Crystal & Space group & System & Theory & Result & expt. \\
\hline
epsilon-bismuth sesquioxide & - & -1% biaxial strain in the (100) plane & DFT (PBEsol) & a-axis lattice constant 4.991 Å; b-axis length 12.51 Å; unit cell dimension c 5.539 Å; D_calc 8.947 g/cc; mean NN distance 2.129 Å; minimum first-shell coordination distance d_min of Bi 2.111 Å & Bi2O3 (Pccn): a = 4.955, b = 12.73, c = 5.585 Å (293 K, diffraction, on the paper's own axes); unstrained Bi2O3 (monoclinic, P21/c): density 9200 kg/m³ \\
monoclinic Hf2Ti5N7 & C2/m, #12 & C2/m order with 52% unlike pairs & DFT (r2SCAN) & a-axis lattice constant 9.690 Å; b-axis length 4.335 Å; unit cell dimension c 6.859 Å; D_calc 8.086 g/cc; mean NN distance 2.142 Å; conventional unit cell angle β 98.16 deg & - \\
hexagonal RbAlSiO4 & P6_3, #173 & -1.5% uniaxial strain along [11-20] & DFT (PBE) & a-axis lattice constant 5.332 Å; unit cell dimension c 8.914 Å; D_calc 3.124 g/cc; mean NN distance 1.858 Å; minimum first-shell coordination distance d_min of O 1.636 Å; longest O–X distance (X = first-shell neighbor) 1.761 Å & unstrained RbAlSiO4 (Pna21): density 3.14 g/cm³ \\
BaRu2SnO6 & P4/mmm & at 8 GPa & DFT-LDA & a-axis lattice constant 3.891 Å; unit cell dimension c 7.583 Å; D_calc 8.015 g/cc; mean NN distance 2.073 Å; average nearest-neighbor distance at the 12-coordinate Ba site 2.799 Å & - \\
tetragonal Hf3ZrO8 & P-42m, #111 & - & DFT (r2SCAN) & a-axis lattice constant 5.067 Å; unit cell dimension c 5.210 Å; D_calc 9.369 g/cc; mean NN distance 2.059 Å; minimum first-shell coordination distance d_min of Zr 2.076 Å; longest Zr–X distance (X = first-shell neighbor) 2.076 Å & - \\
trigonal Sn4C3Ge & P3m1, #156 & - & DFT (PBEsol) & a-axis lattice constant 3.667 Å; unit cell dimension c 12.68 Å; D_calc 6.560 g/cc; mean NN distance 2.240 Å; minimum first-shell coordination distance d_min of C 2.183 Å; longest C–X distance (X = first-shell neighbor) 2.225 Å & - \\
hexagonal WVS2Se2 & P-6m2, #187 & +2% uniaxial strain along [1-100] & PBE+D3(BJ) & a-axis lattice constant 3.262 Å; unit cell dimension c 12.05 Å; D_calc 6.910 g/cc; mean NN distance 2.444 Å; minimum first-shell coordination distance d_min of S 2.363 Å; longest S–X distance (X = first-shell neighbor) 2.380 Å & - \\
tetragonal SrCaRuO4 & I4mm, #107 & - & DFT (PBE) & a-axis lattice constant 3.850 Å; unit cell dimension c 12.59 Å; D_calc 5.209 g/cc; mean NN distance 2.088 Å & - \\